[HSE] In₃GaP₃Sb [R3m, #160]: calculated Eg (direct) = 0.722 eV, directional harmonic mean hole mass ⟨1/mh*⟩⁻¹ = 0.155 m0
[r²SCAN] ZnPbGeO4 [Pmc21] (remark: without LO-TO splitting): highest-frequency Γ mode without LO–TO splitting = 541 cm-1
[GGA-PBEsol] MgGa₂Te₄ [I4̄, #82]: volume per atom = 31.4 Å³/atom
[GGA-PBEsol] NbZr₃C₄ [Pmmm, #47], on the lattice of NbTi3C4: ρ(300 K) = 10.4 μΩ cm
[MEAM (force field)] L10 FePt [P4/mmm, #123], at 12 GPa: volume per atom = 12.7 Å³/atom [observed: FePt (P4/mmm) at ambient pressure: volume = 13.80 Å³/atom (diffraction)]
[SevenNet-0 (machine-learned potential)] Sn3Si7 [I-4m2], -1.5% biaxial strain in the (001) plane (remark: doubtful: it relaxed to a cell whose proportions differ from the given one's by over 8%): energy relative to the unstrained structure = 2.640 meV/atom, average in-plane stress (tensile positive) = -1.179 GPa
[HISS+SOC] In₅AlAs₂Sb₄ [P3m1, #156]: volume per atom = 31.1 Å³/atom
[r²SCAN] VNi₂ [Cmcm, #63]: DOS near EF (about ±0.2 eV) = 0.684 states/eV per atom, spin polarization near the Fermi level = 0.24 %, Voigt–Reuss–Hill shear modulus = 86.23 GPa, E_VRH = 229.8 GPa, max. atomic spin moment ms = 0.510 μ_B, νH = 0.333
[HISS+SOC] Li3Ag2AuF6 [C2/m]: calculated energy band gap = 3.87 eV
[GGA-PBEsol] RbLiBr₂ [Immm, #71], +1.5% uniaxial strain along [100]: calculated Eg (direct) = 4.109 eV
[LDA] In2Ga2NSb3 [P3m1], +3.6% shear strain between [11-20] and [0001]: DOS near EF (about ±0.2 eV) = 0.189 states/eV per atom, energy relative to the unstrained structure = 2.354 meV/atom, shearing stress = 0.814 GPa
[r²SCAN] Sr2IrO3 [Immm] (remark: without LO-TO splitting): highest-frequency Γ mode without LO–TO splitting = 791 cm-1
[SevenNet-l3i5 (machine-learned potential)] CdHg₆Se₅Te₂ [R3m, #160] (remark: without LO-TO splitting): highest-frequency Γ mode without LO–TO splitting = 176 cm-1
[PBE0] Mg₂SnSiN₄ [I4̄2m, #121]: calculated energy band gap = 3.39 eV
[r²SCAN] half-Heusler MgCuSb: a = 6.185 Å, crystallographic density Dx = 5.884 g/cc, nearest-neighbor distance averaged over all atoms = 2.678 Å, mean Cu–neighbor distance (8 nearest neighbors) = 2.678 Å [observed: a = 6.168 Å (diffraction)]
[r²SCAN] TaNi₆Ga [P4/mmm, #123]: volume per atom = 11.5 Å³/atom